DFT results

Crystal  Space group  Case  Functional  Computed Eg [eV]  expt.
rock-salt LiCl  Fm-3m  +1.6% uniaxial strain along [001], other dimensions held  rSCAN  7.19  unstrained LiCl (Fm-3m): band gap 9.4 eV
K₃Ca₂SbO₆  Fddd  +2.25% shear strain between [001] and [010]  PBEsol  2.84  -